How well do first-principles methods describe Tl3BSe3 (P21/m)?

Volume
- calculated, r2SCANh: 28.72 Å³/atom
- calculated, r2SCAN+rVV10: 27.12 Å³/atom
- calculated, r2SCAN: 28.64 Å³/atom
- calculated, PBE: 30.96 Å³/atom
- measured: 27.18 Å³/atom (diffraction)